{"compound": "tetragonal ordered SrS0.2Se0.8", "space_group": "No. 139", "system": "under 3 GPa", "method": "AK13", "theoretical smallest valence-to-conduction band gap at the same k-point [eV]": 3.794}
{"compound": "tetragonal ordered Mg0.5Cd0.5Se", "space_group": "No. 122", "method": "HSE06 hybrid DFT", "theoretical smallest valence-to-conduction band gap at the same k-point [eV]": 2.538}
{"compound": "rhombohedral KLaS2", "space_group": "No. 166", "system": "+3% axial strain along [1-100] at fixed cross-section", "method": "DD-RSH-CAM+SOC", "theoretical smallest valence-to-conduction band gap at the same k-point [eV]": 4.562}
{"compound": "monoclinic Lu7InO12", "space_group": "No. 6", "system": "cell parameters taken from Sc7InO12", "method": "r²SCAN0", "theoretical smallest valence-to-conduction band gap at the same k-point [eV]": 5.639}
{"compound": "triclinic SrAg2SiS3Se", "space_group": "No. 1", "method": "HSE06 hybrid DFT", "theoretical smallest valence-to-conduction band gap at the same k-point [eV]": 2.149, "hole eff. mass (directional harmonic avg.) [m_0]": 0.400, "shear modulus (VRH average) [GPa]": 15.61, "VRH-averaged elastic modulus E [GPa]": 42.03, "ν_VRH": 0.346, "longitudinal sound speed in the polycrystalline material [km/s]": 3.807}
{"compound": "tetragonal LaNbO4", "space_group": "No. 88", "system": "uniaxial strain ∥ [001]: +1.5%", "method": "DFT-LDA", "theoretical smallest valence-to-conduction band gap at the same k-point [eV]": 4.232, "measured": "unstrained LaNbO4 (monoclinic fergusonite, C2/c): band gap = 4.35 eV (powder, UV-vis diffuse reflectance)"}
{"compound": "monoclinic Cd2Zn2Se3Te", "space_group": "No. 6", "system": "shear strain of +6.75% between the [001] and [010] directions", "method": "HSE06 hybrid DFT", "theoretical smallest valence-to-conduction band gap at the same k-point [eV]": 1.553, "E_strained − E_unstrained [meV per atom]": 7.553, "τ_shear [GPa]": 1.302}
{"compound": "LiMgBO3", "space_group": "P-1", "system": "on the lattice of LiCdBO3", "method": "M06-2X", "theoretical smallest valence-to-conduction band gap at the same k-point [eV]": 8.683}
{"compound": "monoclinic YBS3", "space_group": "No. 12", "system": "biaxially strained by +2.25% in the (001) plane, cell otherwise fixed", "method": "DD-RSH-CAM", "theoretical smallest valence-to-conduction band gap at the same k-point [eV]": 2.927}
{"compound": "trigonal Ge2MgS2Te", "space_group": "No. 156", "method": "HSE06 hybrid DFT", "theoretical smallest valence-to-conduction band gap at the same k-point [eV]": 1.183}
{"compound": "Rb2Na2MgZn3As4", "space_group": "Fmm2", "system": "at 3 GPa", "method": "r2SCAN meta-GGA", "theoretical smallest valence-to-conduction band gap at the same k-point [eV]": 0.967}
{"compound": "CaInP", "space_group": "P3m1", "method": "RS-DDH", "theoretical smallest valence-to-conduction band gap at the same k-point [eV]": 1.401}
{"compound": "tetragonal YVO4", "space_group": "No. 125", "method": "DFT (PBEsol)", "theoretical smallest valence-to-conduction band gap at the same k-point [eV]": 2.211, "measured": "YVO4 (zircon, I41/amd): band gap = 3.8 eV (single crystal, optical absorption and reflectance)"}
{"compound": "tetragonal ordered Sc0.5Al0.5N", "space_group": "No. 123", "system": "under 6 GPa", "method": "vdW-DF3-opt1", "theoretical smallest valence-to-conduction band gap at the same k-point [eV]": 0.620}
{"compound": "trigonal YScInN3", "space_group": "No. 156", "system": "(10-10) in-plane biaxial strain of -2.25%", "method": "HSE06 hybrid DFT", "theoretical smallest valence-to-conduction band gap at the same k-point [eV]": 3.059}
{"compound": "tetragonal B5N4P", "space_group": "No. 82", "system": "uniaxial strain ∥ [001]: +1.6%", "method": "DFT (PBEsol)", "theoretical smallest valence-to-conduction band gap at the same k-point [eV]": 3.329}
{"compound": "rhombohedral Pb6SnTe7", "space_group": "No. 166", "method": "HISS", "theoretical smallest valence-to-conduction band gap at the same k-point [eV]": 1.104}
{"compound": "trigonal CsLaSe2O8", "space_group": "No. 164", "method": "HSE06 hybrid DFT", "theoretical smallest valence-to-conduction band gap at the same k-point [eV]": 6.201}
{"compound": "trigonal MgHg2Zn3Te6", "space_group": "No. 156", "system": "uniaxial strain ∥ [0001]: -2.4%", "method": "HSE06 hybrid DFT", "theoretical smallest valence-to-conduction band gap at the same k-point [eV]": 1.224, "E_strained − E_unstrained [meV per atom]": 4.022, "stress along the uniaxial loading direction (positive for tension) [GPa]": -1.669}
{"compound": "half-Heusler LiZnAs", "method": "HSE06@PBE", "theoretical smallest valence-to-conduction band gap at the same k-point [eV]": 1.554, "measured": "band gap = 1.5 eV (direct)"}
{"compound": "orthorhombic Y2ScInN4", "space_group": "No. 25", "system": "uniaxial strain ∥ [001]: -2.4%", "method": "HSE06 hybrid DFT", "theoretical smallest valence-to-conduction band gap at the same k-point [eV]": 1.785}
{"compound": "monoclinic SbAsTe3", "space_group": "No. 8", "method": "HSE06+D3(BJ)", "theoretical smallest valence-to-conduction band gap at the same k-point [eV]": 0.461, "hole eff. mass (directional harmonic avg.) [m_0]": 0.194}
{"compound": "rhombohedral LuLiSTe", "space_group": "No. 166", "method": "HSE06 hybrid DFT", "theoretical smallest valence-to-conduction band gap at the same k-point [eV]": 3.507}
{"compound": "rhombohedral Zn2TiGeO6", "space_group": "No. 146", "method": "PBE0+SOC", "theoretical smallest valence-to-conduction band gap at the same k-point [eV]": 5.561}
{"compound": "orthorhombic Ga3AlP3Sb", "space_group": "No. 38", "method": "M08-HX", "theoretical smallest valence-to-conduction band gap at the same k-point [eV]": 3.140}
{"compound": "trigonal Sr3Ti2SnO9", "space_group": "No. 164", "method": "GW (G₀W₀@r²SCAN)", "theoretical smallest valence-to-conduction band gap at the same k-point [eV]": 4.505}
{"compound": "Li2PbI4", "space_group": "C2/m", "method": "HSE06 hybrid DFT", "theoretical smallest valence-to-conduction band gap at the same k-point [eV]": 3.656}
{"compound": "Al3As2Sb", "space_group": "I-4m2", "system": "at 6 GPa", "method": "HSE06 hybrid DFT", "theoretical smallest valence-to-conduction band gap at the same k-point [eV]": 1.936}
{"compound": "monoclinic Bi2Si2O7", "space_group": "No. 12", "system": "under 3 GPa", "method": "Hartree-Fock", "theoretical smallest valence-to-conduction band gap at the same k-point [eV]": 10.25}
{"compound": "MgS", "space_group": "Pmmn", "method": "mBJ", "theoretical smallest valence-to-conduction band gap at the same k-point [eV]": 5.083}
{"compound": "hexagonal CaTe", "space_group": "No. 194", "system": "P = 1.5 GPa, initial structure type NiAs", "method": "HISS", "theoretical smallest valence-to-conduction band gap at the same k-point [eV]": 3.221}
{"compound": "monoclinic CsH2N", "space_group": "No. 11", "method": "HSE06 hybrid DFT", "theoretical smallest valence-to-conduction band gap at the same k-point [eV]": 3.417}